First-principles data

Ti(SeO3)(SeO4) (space group P3, trigonal)
functional: r2SCAN+rVV10
V/N: 14.3 Å3/atom

Rh2Be (space group I4/mmm, tetragonal)
functional: r2SCAN meta-GGA
V/N: 11.7 Å3/atom

Ca2PdH4 (space group I4/mmm, tetragonal)
functional: r2SCAN meta-GGA
V/N: 12.3 Å3/atom

Hg3AsSe4I (space group P63mc, hexagonal)
functional: HSE06+D3
V/N: 27.4 Å3/atom

K4SnO4 (space group P-1)
functional: r2SCAN+rVV10
V/N: 19.6 Å3/atom
observed: volume 19.83 Å³/atom (diffraction)

Tl4SiO4 (space group I41/a)
functional: r2SCAN meta-GGA
V/N: 22.9 Å3/atom

LaCd2SbO6 (space group R3, rhombohedral)
functional: HSE06 hybrid DFT
V/N: 13.5 Å3/atom

Cu2PtBr6 (space group R-3, rhombohedral)
functional: r2SCAN+D4
V/N: 25.2 Å3/atom